DFT results

triclinic Ba2 La1 O6 Ru1 (P-1, no. 2), pressurized to 16 GPa by AM05 (remark: not the ground state) → magnetic moment 0.29 μ_B/atom
tetragonal F1 O1 Pr1 (P4/nmm, no. 129) by PBEsol → magnetic moment 0.67 μ_B/atom
orthorhombic Al1 Cr1 Se3 (Cmc2₁, no. 36) by rVV10 → magnetic moment 0.60 μ_B/atom
tetragonal Ir1 Nd1 Si3 (I4mm, no. 107) by PBEsol → magnetic moment 0.65 μ_B/atom
antiperovskite tetracobalt nitride, under biaxial strain of +0.8% in the (001) plane by r2SCAN+rVV10 → magnetic moment 1.35 μ_B/atom
cubic In1 Ni3 (Pm-3m, no. 221) by AM05 → magnetic moment 0.18 μ_B/atom
MgVO3 (Cmcm), -0.8% biaxial strain in the (100) plane by mTASK → magnetic moment 0.20 μ_B/atom
orthorhombic La1 Pr1 Pt10 (Immm, no. 71) by HSE06 → magnetic moment 0.17 μ_B/atom
tetragonal Bi2 Br1 Se4 Tm1 (P4/mmm, no. 123) by PBEsol → magnetic moment 0.21 μ_B/atom
Fe3As2 (P-3m1), on the lattice of Ru3As2 by PBEsol (remark: doubtful) → magnetic moment 0.18 μ_B/atom
trigonal Ba2 Mn1 Se6 Ti1 (P-3m1, no. 164), under biaxial strain of +2.25% in the (0001) plane by SCAN (remark: not the ground state) → magnetic moment 0.30 μ_B/atom
tetragonal Co1 K1 O2 (P4/nmm, no. 129) by LDA+U (remark: not the ground state) → magnetic moment 1.00 μ_B/atom
wolframite-type nickel molybdate, under biaxial strain of -1% in the (010) plane by r²SCAN (remark: not the ground state) → magnetic moment 0.33 μ_B/atom
tetragonal Ga1 Ge1 Mn1 (P4/nmm, no. 129) by LDA+SOC → magnetic moment 0.68 μ_B/atom [expt.: saturation moment per atom = 0.5533 μB (4.2 K, saturation magnetization)]
trigonal F1 Mn1 Se1 (P3m1, no. 156), +2.25% [11-20]/[1-100] shear strain by HSE06 → magnetic moment 1.33 μ_B/atom
cubic Al1 Eu1 Mg1 Zn1 (F-43m, no. 216), pressurized to 1.5 GPa by WC → magnetic moment 1.72 μ_B/atom